DFT results

HSE06+D3(BJ) predicts that SiCl<sub>2</sub>F<sub>3</sub>I (Cmce, no. 64) (at 2 GPa) (remark: without LO-TO splitting) has a highest zone-center phonon of 1040 cm-1.

Experimentally, unstrained Co2B (I4/mcm) has a saturation moment per atom of 0.507 μB (printed per 3d atom). DFT-HSE06 predicts that Co2B (I4/mcm) (+1% uniaxial strain along [110]) (remark: doubtful: the cells may differ in a second way, such as a distortion that only some of them made, so their differences needn't come from the stated change) has a magnetic moment of 0.99 μB/atom.

Measurements on unstrained Sc3InN (Pm-3m) find a volume of 17.60 Å³/atom (diffraction). DFT-r2SCAN gives antiperovskite Sc<sub>3</sub>InN (Pm-3m, no. 221) (+0.5% uniaxial strain along [001]) a volume of 17.8 Å³/atom.

DFT (LDA) gives CuNCO (Cm) (remark: doubtful) a hole mass (harmonic mean over directions) of 3.328 m_e.

r2SCAN+D3(BJ)-ATM gives C18H8N4O2 (C2/m) (+2% uniaxial strain along [100], other dimensions held) a theoretical band gap of 1.76 eV.

Stillinger-Weber (force field) gives Hg<sub>2</sub>Zn<sub>3</sub>Te<sub>5</sub> (I-4m2, no. 119) (-3% biaxial strain in the (001) plane) a volume of 29.6 Å³/atom.

mBJ gives AgAu3Bi4O8 (Imm2) a theoretical band gap of 1.83 eV.

DFT-r2SCAN predicts that SrTiSb<sub>2</sub> (R-3m, no. 166) has a density of states within about 0.2 eV of the Fermi level of 0.310 states/eV per atom and a mean Fermi velocity of 4.304 10⁵ m/s.